Zn2GaAl3O8 (R-3m), +2.4% biaxial strain in the (0001) plane, other dimensions held
functional: HSE06+BSE
n at 589 nm including e–h interaction: 1.912

monoclinic Zr2CrMnFe2 (C2/m)
functional: SevenNet-0 (machine-learned potential)
Hill shear modulus: 32.30 GPa
Young's modulus E in the Hill approximation: 89.66 GPa
ω_max(Γ) of the simulation cell: 274.4 cm⁻¹
ΔH_mix relative to Zr2CrMn3 (R-3m) and Zr2CrFe3 (R-3m): 6.433 meV/atom
Poisson's ratio from the Hill-averaged bulk and shear moduli: 0.388
v_L (polycrystal): 4.819 km/s

Ca3NBi (P63/mmc)
functional: r2SCAN50
V/N: 24.8 A^3/atom
experiment: Ca3NBi (Pm-3m): volume 23.36 Å³/atom (diffraction)

trigonal Mg2YAs2 (P-3m1)
functional: DFT-PBEsol
elastic stiffness c33: 109.5 GPa
elastic stiffness c44: 53.98 GPa
Poisson's ratio from the Hill-averaged bulk and shear moduli: 0.262
v_L (polycrystal): 5.250 km/s
transverse acoustic velocity v_T in polycrystalline form: 2.982 km/s
Debye temperature from elastic wave velocities: 353.2 K

tetragonal FePt3 (P4/mmm)
functional: r2SCAN-L
D(E) averaged from about 0.4 eV below to about 0.4 eV above E_F: 0.915 states/eV per atom
maximum site-projected spin moment: 3.358 μB
experiment: FePt3 (Pm-3m): ordered moment 3.3 μB (for Fe, neutron diffraction)

CaBiBO4 (C2/m)
functional: DFT (LDA)
remark: doubtful: it includes the strain energy of another functional's geometry
enthalpy of formation: -2.48 eV atom⁻¹

tetragonal TiTe4 (P4/mcc)
functional: BEEF-vdW
enthalpy of formation: -0.38 eV atom⁻¹

In7NP3As3 (R3m)
functional: optB86b-vdW
remark: doubtful: it includes the strain energy of another functional's geometry
enthalpy of formation: -0.07 eV atom⁻¹

tetragonal Ca4BiTe2I (I4/mmm)
functional: HLE16
hole effective mass (harmonic mean over directions): 0.623 m_e

fcc palladium
functional: PET-OMAD-S (machine-learned potential)
Hill shear modulus: 32.33 GPa
Young's modulus E in the Hill approximation: 92.18 GPa
elastic stiffness c11: 219.8 GPa
elastic stiffness c12: 198.9 GPa
elastic stiffness c44: 65.59 GPa
Poisson's ratio from the Hill-averaged bulk and shear moduli: 0.425
experiment: shear modulus 43 GPa (polycrystal), Young's modulus 117 GPa (fcc), C11 234 GPa, C12 176.04 GPa (fcc, single crystal, 300 K, adiabatic), C44 71.73 GPa (single crystal, 300 K), Poisson's ratio 0.39 (fcc)

cubic ordered Sr0.5Ca0.5Sc2O4 (F-43m), +2.25% biaxial strain in the (110) plane, other dimensions held
functional: DFT-r2SCAN
strain energy per atom: 13.42 meV/atom
direction-averaged in-plane stress σ_ip (positive for tension): 6.656 GPa

orthorhombic ordered BeTe0.5Se0.5 (Cmmm)
functional: DFT (LDA)
calculated band gap E_g: 2.12 eV

Nb4Al3 (P6/mmm)
functional: DFT-HSE06
calculated band gap E_g: 0.00 eV

monoclinic Rb2LiAgThO4 (Cm)
functional: HSE12
average electron effective mass: 0.66 m_e

cubic ordered Sn0.5Ge0.5 (F-43m), +4.5% biaxial strain in the (001) plane, other dimensions held
functional: DFT-PBEsol
remark: doubtful
phonon resistivity ρ_ph perpendicular to c at T = 300 K: 20.47 μΩ cm
c-axis electron-phonon resistivity at 300 K: 22.21 μΩ cm
dimensionless electron–phonon coupling λ_el-ph: 0.068
electronic mean free path at T = 300 K: 71.50 nm

monoclinic ordered AsSeI0.75Br0.25 (Cm)
functional: rVV10
average electron effective mass: 0.19 m_e